Computed values

Q: What does PBEsol give for S2Zr (space group No. 137) (remark: without LO-TO splitting)?
A: The highest-frequency Γ mode without LO–TO splitting is 369 cm-1.
When S2Zr (1T trigonal, P-3m1) is measured, the highest zone-centre phonon is 334 cm⁻¹ (300 K, micro-Raman spectroscopy).

Task: estimate the CHGNet 0.3.0+D3(BJ) (machine-learned potential) result for RbKMnF4 (space group I4mm) (remark: without LO-TO splitting).
Answer: highest-frequency Γ mode without LO–TO splitting 360 cm-1

Task: estimate the revPBE result for As2HgO6 (space group No. 162) (remark: without LO-TO splitting).
Answer: highest-frequency Γ mode without LO–TO splitting 667 cm-1

Q: What does GFN1-xTB (tight binding) give for ordered Sn0.25Si0.75C (space group No. 215) (uniaxial strain ∥ [111]: -1%) (remark: without LO-TO splitting)?
A: The highest-frequency Γ mode without LO–TO splitting is 738 cm-1.

Task: estimate the GFN1-xTB (tight binding) result for h-BN (uniaxial strain ∥ [1-100]: +1.6%) (remark: without LO-TO splitting).
Answer: highest-frequency Γ mode without LO–TO splitting 1233 cm-1
Experimentally, unstrained BN (hexagonal, AA' stacking, P63/mmc) has a highest zone-centre phonon of 1366 cm⁻¹ (Raman spectroscopy).

Task: estimate the PBEsol result for As2GaK2Na (space group No. 72) ((001)-plane biaxial strain: -2%) (remark: without LO-TO splitting).
Answer: highest-frequency Γ mode without LO–TO splitting 228 cm-1

Q: What does PBEsol give for Ti3Bi (space group P63/mmc) (remark: doubtful: differences from other cells or methods may come from unequal k-meshes, smearings or other settings; without LO-TO splitting)?
A: The highest-frequency Γ mode without LO–TO splitting is 253 cm-1.

Q: What does PET-OMat-S (machine-learned potential) give for VTaSe4 (space group Cmmm) (remark: without LO-TO splitting)?
A: The highest-frequency Γ mode without LO–TO splitting is 277 cm-1.

Q: What does PBEsol give for ordered Ga0.5Al0.5N (space group No. 160) (uniaxial strain ∥ [11-20]: +0.75%) (remark: without LO-TO splitting)?
A: The highest-frequency Γ mode without LO–TO splitting is 705 cm-1.

Task: estimate the PBEsol result for BaF4Zn (space group No. 36) (uniaxial strain ∥ [100]: +0.5%) (remark: without LO-TO splitting).
Answer: highest-frequency Γ mode without LO–TO splitting 468 cm-1

Q: What does GFN1-xTB (tight binding) give for AlAsInP (space group No. 156) (remark: without LO-TO splitting)?
A: The highest-frequency Γ mode without LO–TO splitting is 385 cm-1.

Q: What does PBEsol give for MoNb (space group No. 166) (remark: without LO-TO splitting)?
A: The highest-frequency Γ mode without LO–TO splitting is 234 cm-1.